## AlO₄Ta (space group Cmmm, #65)
HSE06 results
theoretical band gap: 3.49 eV

## Ag₂PtS₂ (space group Cmc2₁, #36)
a learned potential, on a structure that the potential relaxed and DFT didn't results
volume by a learned potential, on a structure that it relaxed and DFT didn't: 18.14 Å³ per atom
formation energy by a learned potential, on a structure that it relaxed and DFT didn't: -0.160 eV per atom
energy above rivals by a learned potential, on a structure that it relaxed and DFT didn't: 73 meV per atom

## SrNiSi (space group Pnma)
r2SCAN+rVV10 results
formation energy: -0.54 eV per atom

## K3In5Se8 (space group P422)
r2SCAN+rVV10 with independent particles and HSE06's gap, where absorption reaches 1 per μm results
remark: by direct transitions alone, 0.07 eV above the indirect gap
photon energy at which absorption reaches 1 per μm: 2.55 eV

## Nb₅ZnZr₂ (space group R3̄m, #166)
r2SCAN results
volume: 18.8 Å³ per atom

## Au₃CsS₂ (space group P3̄m1, #164)
HSE06 results
theoretical least direct gap: 3.04 eV

## BaCuLaS₃ (space group Cmcm, #63)
r2SCAN results
volume: 25.3 Å³ per atom

## α-CTa₂ (space group P3̄m1, #164)
r2SCAN+rVV10 results
highest plasma frequency of any direction: 4.20 eV

## AgAuBr₂ (space group Pccm, #49)
a calculation of effective masses (r2SCAN on HSE06+D3's structure, without spin-orbit coupling) results
hole mass in the lightest direction: 0.24 mₑ
hole mass in the heaviest direction: 1.04 mₑ
density-of-states mass of the holes: 0.61 mₑ
holes' distance to the next band at their edge: 0.80 eV
holes' least distance to the next band, among the states near their edge: 0.72 eV

## Li2IrCu (space group Pmmm)
r2SCAN results
remark: the magnetic order is undecided
largest atomic moment: 0.25 μB
magnetisation: 0.06 T
size of the spin polarisation at Fermi level: 7 %
lead of parallel spins over the best other order: 0.0 meV per magnetic atom

## Cl₂I₃K (space group C2, #5)
r2SCAN+rVV10 results
lowest optical vibration at Γ: 28 cm⁻¹
highest vibration at Γ, with the longitudinal shift: 263 cm⁻¹

## Cl₄Nb (space group C2/m, #12)
phonons at Γ and the response to a field (r2SCAN+rVV10) results
static permittivity, as AMSET was given it: 7.2
polar phonon's effective energy: 30 meV

## Se₃SnSr₂ (space group Pnma, #62)
r2SCAN+rVV10 results
density: 4.95 g/cm³
energy above competing phases: 29 meV/atom
cohesive energy: 4.30 eV/atom

## B2 CoSc
r2SCAN results
largest atomic moment: 1.18 μB
magnetisation: 0.00 T
size of the spin polarisation at Fermi level: 0.0 %

## MgAlCH (space group P6₃mc, #186)
r2SCAN results
net magnetic moment: 0.00 μB per atom

## CaLiSb (space group Pnma, #62)
r2SCAN results
density-of-states mass of the electrons: 1.05 mₑ
electron mass in the lightest direction: 0.29 mₑ
electron mass in the heaviest direction: 1.10 mₑ
electrons' distance to the next band at their edge: 0.57 eV
density-of-states mass of the holes: 0.36 mₑ
hole mass in the lightest direction: 0.15 mₑ

## Ge₂SSe (space group Pmc2₁, #26)
r2SCAN results
theoretical band gap: 1.26 eV
observed: Ge2SSe (alloy, Pnma): band gap = 1.28 eV (optical absorption)

## BaO₃Zr (space group I4/mcm, #140)
r2SCAN results
net magnetic moment: 0.00 μB per atom

## mullite-type Al₄Bi₂O₉, temperature: 300, bands: hse06, carriers: holes, doping: 19
phonons at Γ and the response to a field (r2SCAN) results
static permittivity, as AMSET was given it: 12.8
polar phonon's effective energy: 55 meV

## Br₆CrInRb₂ (space group P1̄, #2)
r2SCAN results
density-of-states mass of the electrons: 5.00 mₑ
electron mass in the lightest direction: 1.79 mₑ
electron mass in the heaviest direction: 18.37 mₑ
electrons' distance to the next band at their edge: 0.08 eV
density-of-states mass of the holes: 0.99 mₑ
hole mass in the lightest direction: 0.48 mₑ

## beta-Cu₂HgI₄
r2SCAN+rVV10 results
formation energy: -0.25 eV per atom

## Cu2SnTe3 (space group Pm)
rev-vdW-DF2 results
formation energy: -0.10 eV per atom
observed: Cu2SnTe3 (phase not stated): formation enthalpy = -118.7 kJ/mol (298 K, EMF)

## BaLi₆Pd (space group Imm2, #44)
r2SCAN results
formation energy: -0.11 eV per atom

## CaCl₂ (space group Pbcn, #60)
DD-r2SCANH results
theoretical band gap: 9.12 eV
observed: CaCl2 (Pnnm): band gap = 10.5 eV (single crystal, XPS and quantum yield)

## FO₆P₂Y (space group I4̄2d, #122)
r2SCAN results
energy above competing phases: 2 meV/atom

## CaCoCsH₆ (space group F4̄3m, #216)
r2SCAN results
density: 3.29 g/cm³
energy above competing phases: 137 meV/atom
cohesive energy: 2.67 eV/atom

## BaGeHMg (space group P4/nmm, #129)
r2SCAN+rVV10, from the optical spectrum results
plasma energy of the free electrons: 3.12 eV

## AgS₂Sc (space group C2, #5)
r2SCAN results
net magnetic moment: 0.00 μB per atom

## GaLuO₅Si (space group Pbam, #55)
r2SCAN results
volume: 10.2 Å³ per atom

## Li2TbTl (space group Fm-3m), temperature: 300, doping: 20
scattering in proportion to the density of states in PBEsol with spin-orbit coupling results
Seebeck coefficient with 10²⁰ electrons per cm³ at 300 K, with scattering in proportion to the density of states: 3 μV/K
Seebeck coefficient with 10²⁰ holes per cm³ at 300 K, with scattering in proportion to the density of states: 14 μV/K

## LiPRu (space group P4/nmm, #129)
PBEsol results
phonon-limited resistivity at 300 K along the best direction: 15.67 μΩ cm
ratio of the highest to the lowest resistivity by direction: 6.44
phonon-limited resistivity at 77 K by Ziman's formula: 2.98 μΩ cm
rise of the phonon-limited resistivity with temperature at 300 K: 0.38 % per K
Drude lifetime of the electrons at 300 K: 18.6 fs
plasma energy in PBEsol: 3.47 eV

## AuBaGe (space group Imm2, #44)
PBEsol results
theoretical band gap: 0.00 eV